NaRbSe (P4/nmm), neutral Na on the Rb site, 24-atom cell by DFT-HSE06 → theoretical width of the largest electronic gap close to EF 2.695 eV, theoretical ε(lowest unoccupied) − ε(highest occupied) 2.695 eV
AlB3P2As2 (P3m1), (11-20) surface, 5.1 Å film by MACE-MPA-0 (machine-learned potential) → surface energy σ 0.63 J m-2
YbNi4P2 (P42/mnm), (001) surface, 8.8 Å film by DFT-HSE06 → density of states within about 0.2 eV of the Fermi energy 0.526 states/eV per atom
wurtzite-derived magnesium germanium nitride, substitutional B impurity at the Ge site, 1 in 8 by DFT-HSE06 (remark: doubtful: the cell isn't fully relaxed) → theoretical width of the largest electronic gap close to EF 2.788 eV, theoretical ε(lowest unoccupied) − ε(highest occupied) 1.272 eV, cell spin magnetic moment 1 Bohr magnetons, largest local magnetic moment (spin contribution) 0.368 Bohr magnetons; vs lab value: MgGeN2 (Pna21): band gap = 4.28 eV (film, optical transmittance)
ReTl₂Cl₆ (Fm3̄m), substitutional Cd impurity at the Tl site, 1 in 8 by DFT-HSE06 (remark: not the ground state; doubtful: it includes the strain energy of another functional's geometry) → ΔE_sub 1.81 eV
Ag₂Te₃ (Immm), (010) surface, 13.0 Å film by HISS (remark: doubtful) → density of states within about 0.2 eV of the Fermi energy 0.226 states/eV per atom
Sn₂Pb₅Se₇ (P1̄), substitutional In impurity at the Sn site, 1 in 4 by DFT-PBEsol → cell length a 6.045 Å, unit cell dimension b 7.418 Å, cell parameter along the c axis 9.579 Å, doped-site bond distance d_avg, averaged over the 6 nearest neighbours 2.973 Å, relative change in volume per atom -0.109 %
Hf₃Co₂Ge₄ (C2/m), (010) surface, 7.9 Å film by DFT-PBEsol → surface energy σ 1.82 J m-2
Zn₄NiY (P6̄m2), substitutional Li impurity at the Zn site (6-fold site), 1 in 24 by DFT-r2SCAN → density of states within about 0.4 eV of the Fermi energy 0.524 states/eV per atom
MoZrCN (P3), substitutional Nb impurity at the Zr site (3-fold site), 1 in 9 by AM05 (remark: doubtful: it includes the strain energy of another functional's geometry) → ΔE_sub 0.27 eV
PdPb₂Cl₆ (P2₁/c), (001) surface, 4.0 Å film by DFT-PBEsol → surface energy σ 0.11 J m-2
CuBaSi (P6̄m2), substitutional Pd impurity at the Cu site, 1 in 12 by PET-OMat-S (machine-learned potential) → ΔE_sub -0.92 eV